compound; symmetry; case; theory; remark; result; experimental value
orthorhombic Fe3Co (010) surface; Cmmm; 6.0 Å film; GGA-PBE; -; net magnetic moment 2.43 μB per atom; -
tetragonal Sr2TiPbO6; P4mm; -; GGA-PBE; -; formation energy -2.38 eV per atom; -
SnGe4; Cm; neutral Ge vacancy (site 5 of 5), 30-atom cell, Ge-rich; r2SCAN meta-GGA; doubtful: it includes the strain energy of another functional's geometry; formation energy 2.66 eV; -
MgZnO2; P3m1; -; PBE0@PBE; -; calculated smallest direct gap 4.339 eV; MgZnO2 (alloy, P63mc): band gap = 4.5 eV (film)
alpha-germanium telluride (11-20) surface; -; 12.7 Å film; r2SCAN meta-GGA; doubtful: it includes the strain energy of another functional's geometry; surface energy 0.28 J/m²; -
monoclinic ZrTiPd2Si4; Pm; neutral Pd_i center, 32-atom cell, from the pure elements; PET-OMat-S (machine-learned potential); doubtful: the cell, or its vacuum, may be too small for this result; formation energy -0.27 eV; -
HfPt3S3Se5; -; sheet; GGA-PBEsol; doubtful; ionization potential 5.25 eV; -
strontium carbide-II; -; neutral V_C center, 24-atom cell, Sr-rich; GGA-PBE; -; formation energy 3.13 eV; -
orthorhombic PtPdZn2 (110) surface; Pmmm; 6.6 Å film; GGA-PBEsol; -; "mean distance to the nearest neighbour 2.580 Å; distance between the film's outermost nuclei 4.549 Å; shortest distance between two atoms 2.527 Å"; -
trigonal MgZnSe2; P3m1; neutral V_Zn center (site 1 of 3), 36-atom cell; vdW-DF; -; "net spin moment of the cell 1.97 μB; largest spin moment on one atom 0.463 μB"; -
CeHfN2; P4/mmm; (110) surface, 7.1 Å film; GGA-PBEsol; -; surface energy 1.00 J/m²; -
Pt2ZnHgSi4; P-3m1; -; SevenNet-l3i5 (machine-learned potential); -; highest zone-centre vibration of the computed cell 306.3 cm⁻¹; -
wurtzite ZnSe; P63mc; Sb substituting for Se, under +2% of biaxial strain in the (0001) plane, 1 in 18; GGA-PBEsol; -; "lattice constant a 4.059 Å; lattice constant c 6.510 Å; mean distance from the doped site to its 4 nearest neighbours 2.564 Å; change in volume per atom 0.788 %"; -
tetragonal InGaBi2 (001) surface; P-4m2; 19.1 Å film; GGA-PBEsol; -; "mean distance to the nearest neighbour 2.999 Å; distance between the film's outermost nuclei 17.98 Å; shortest distance between two atoms 2.949 Å"; -
trigonal Si2CGe; P3m1; As_C center, 1 in 9; RPBE; -; density of states within about 0.4 eV of the Fermi level 0.212 states/eV per atom; -
BaGa4Sn; P3m1; -; rVV10; doubtful: it includes the strain energy of another functional's geometry; energy of mixing from BaSn5 and BaGa5 in the P6/mmm structure 15.38 meV/atom; -